{"compound": "K3AuPo2", "space_group": "R-3c", "method": "r²SCAN+rVV10", "frequency of the lowest Γ-point optical mode [cm⁻¹]": 36, "maximum phonon frequency ω_max at Γ (with NAC) [cm⁻¹]": 170}
{"compound": "RbB5C", "space_group": "Pm", "method": "r²SCAN, of the electrons alone, at long wavelengths", "optical refractive index": 2.435, "optical anisotropy Δn": 0.025}
{"compound": "CsCdAuSe2", "space_group": "Cmme", "method": "r²SCAN+rVV10", "magnetization M [Bohr magnetons per atom]": 0.00}
{"compound": "BaCuBiAs", "space_group": "I4/mmm", "method": "r²SCAN+rVV10", "mass per unit volume [g/cm^3]": 7.39, "atomisation energy per atom [eV atom⁻¹]": 3.65, "density of states at the Fermi level [per eV per atom]": 0.437}
{"compound": "Nb2PTe2", "space_group": "R-3m", "method": "r²SCAN+rVV10, from the Fermi surface", "average unscreened plasma frequency [eV]": 3.44}
{"compound": "rhombohedral tungsten disulfide", "observed": "optical gap = 2.07 eV (3R)", "method": "HSE06", "theoretical band gap [eV]": 1.60}
{"compound": "ScGa(CN2)3", "space_group": "P-6c2", "method": "DD-r²SCANH with spin-orbit coupling", "offset of the lowest direct gap above the band gap computed with DD-r²SCANH [eV]": 0.12}
{"compound": "BaHg2As2", "space_group": "I4/mmm", "method": "r²SCAN", "mass per unit volume [g/cm^3]": 8.56, "formation energy with respect to competing phases [meV/atom]": 124, "atomisation energy per atom [eV atom⁻¹]": 2.21, "density of states at the Fermi level [per eV per atom]": 0.34}
{"compound": "magnesium germanium nitride", "space_group": "Pmc21", "observed": "MgGeN2 (Pna21): band gap = 4.28 eV (film, optical transmittance)", "method": "evGW0", "theoretical band gap [eV]": 4.12}
{"compound": "Ag3VO4", "space_group": "R3c", "method": "at 0 K, r²SCAN", "largest component of the clamped Pockels tensor [pm/V]": 8.03, "clamped n³r along the optimal direction [pm/V]": 108.2, "highest ratio of constant-strain n³r to relative permittivity along the field [pm/V]": 6.30}
{"compound": "zircon-type NbBO4", "observed": "density = 5.27 g/cm³ (zircon type, X-ray density)", "method": "r²SCAN", "mass per unit volume [g/cm^3]": 5.23, "atomisation energy per atom [eV atom⁻¹]": 6.80}
{"compound": "matlockite-type barium fluorochloride", "space_group": "P4/nmm", "method": "r²SCAN", "remark": "without LO-TO splitting", "highest phonon wavenumber at q = 0 (without LO–TO splitting) [cm⁻¹]": 284}
{"compound": "Ca3MgTiN4", "space_group": "Pnna", "method": "r²SCAN with independent particles and HSE06's gap", "electronic contribution to the relative permittivity at the independent-particle level": 5.24, "Abbe number": 14.9, "polarization anisotropy of the absorption onset [eV]": 0.40, "optical absorption coefficient α at 589 nm [per μm]": 0.00}
{"compound": "RbF3", "space_group": "Cmcm", "method": "r²SCAN+rVV10", "magnetization M [Bohr magnetons per atom]": 0.00}
{"compound": "Y2NbRu2Os", "space_group": "P4/mmm", "method": "PBEsol", "magnetization M [Bohr magnetons per atom]": 0.00}
{"compound": "TlLaSe3", "space_group": "Pmmn", "method": "r²SCAN+rVV10", "mass per unit volume [g/cm^3]": 6.45, "formation energy with respect to competing phases [meV/atom]": 58, "atomisation energy per atom [eV atom⁻¹]": 4.25}